When NbV₃Ni₈ (space group Immm) ((001) biaxial strain, ε = +1%) is calculated with DFT-r2SCAN, the lowest optical phonon at the zone centre (negative if imaginary) is -72.77 cm⁻¹. When Cs₂Sn₂O₃ (space group R-3m) is calculated with DFT (LDA), the elastic constant C13 is 5.82 GPa, the elastic constant C33 is 44.25 GPa, the elastic constant C44 is 11.67 GPa, the Poisson's ratio (Hill average) is 0.221, the longitudinal speed of sound in a polycrystal is 3.275 km/s and the transverse speed of sound in a polycrystal is 1.959 km/s. When AuGaSe2 (space group P42/m) (+2% biaxial strain in the (110) plane, other dimensions held) is calculated with DFT-HSE06 (remark: without LO-TO splitting), the top optical phonon is 285 cm⁻¹. We ran LAK on indium nitride (InN) (space group F-43m) ([110] axis strained uniaxially by +1%) (remark: doubtful: the gap is so narrow that the bands may be crossed or inverted) and found that its computed band gap is 0.14 eV. In the lab, unstrained InN (zincblende, F-43m) shows a band gap of 0.61 eV (direct). When TaWNb₂C₄ (space group Pmm2) is calculated with PET-OMat-S (machine-learned potential), the energy of formation is -0.20 eV per atom. When Ca₃IrC₄ (space group C2/m) is calculated with MACE-MPA-0 (machine-learned potential), the bulk modulus is 77 GPa. When TiPt₄Al (space group Cmmm) ((001) biaxial strain, ε = +1%) is calculated with optB88-vdW, the density of states within about 0.2 eV of the Fermi level is 0.433 states/eV per atom. We ran LAK on Cu3N (space group Pm-3m) (+0.75% biaxial strain in the (001) plane) and found that its volume is 14.6 Å³ per atom. Experimentally, unstrained Cu3N (Pm-3m) has a volume of 13.87 Å³/atom (diffraction). We ran optB86b-vdW+U on Sn₆SiO₈ (space group F-43m) and found that its volume is 18.4 Å³ per atom. Experiment gives Sn6SiO8 (P63mc) a volume of 18.77 Å³/atom (diffraction). We ran PET-MAD-S 1.6 (machine-learned potential) on TiAlTa2C4 (space group P2/m) (remark: without LO-TO splitting) and found that its top optical phonon is 775 cm⁻¹. We ran PBE0-1/3 on BaSr₂Hf₃O₉ (space group P4/mmm) and found that its computed smallest direct gap is 7.111 eV. When SrZnGaN (space group P4/nmm) is calculated with HISS+SOC (remark: doubtful), the density of states within about 0.2 eV of the Fermi level is 0.204 states/eV per atom. When CaCu₂O₄ (space group I4₁/a) (at the lattice parameters of SrCu₂O₄) is calculated with DFT-HSE06, the computed smallest direct gap is 2.074 eV. We ran DFT-r2SCAN on IrSbP (space group P2₁/c) ((001) biaxial strain, ε = +1.5%) and found that its longest distance from P to its first shell of neighbours is 2.583 Å and its strain normal to the (001) plane is -0.721 %. When thortveitite (scandium disilicate) (space group C2/m) ([001] axis strained uniaxially by +1%) is calculated with DFT-PBEsol, the static permittivity is 10.5. When GeTe (space group Pmn21) is calculated with DFT (LDA) (remark: doubtful), the lowest optical phonon at the zone centre (negative if imaginary) is -57.62 cm⁻¹. We ran DFT-HSE06 on Si₆GeC₅ (space group P31m) (+1.5% shear, axes [1-100] and [0001]) and found that its computed smallest direct gap is 2.238 eV, its energy relative to the unstrained cell is 1.045 meV/atom and its shear stress is 1.908 GPa. We ran DFT-r2SCAN on K₂PBr₅ (space group I4mm) (at the lattice parameters of K₂PCl₅) and found that its mean electronic relative permittivity is 4.058, its long-wavelength refractive index (mean over directions) is 2.014 and its birefringence (extraordinary less ordinary index) is -0.289. We ran DFT-r2SCAN on CuIn₂PSe₂ (space group I-4m2) (4 GPa) (remark: doubtful) and found that its lowest optical phonon at the zone centre (negative if imaginary) is 43.65 cm⁻¹. When HfZrIn (space group P4/nmm) ((110) biaxial strain, ε = -3.6%) is calculated with DFT-r2SCAN, the computed band gap is 0.00 eV. We ran DFT-PBEsol on InBiS₂ (space group R-3m) and found that its bulk modulus is 42 GPa. When layered lithium cobalt oxide ([1-100] axis strained uniaxially by +3.6%) is calculated with SCAN0, the computed band gap is 5.63 eV. We ran DFT-HSE06 on MgIr₃ (space group Imm2) and found that its computed band gap is 0.00 eV. We ran SOGGA on V₃Mo₃Al₂C₄ (space group P-3m1) and found that its energy of formation is -0.33 eV per atom.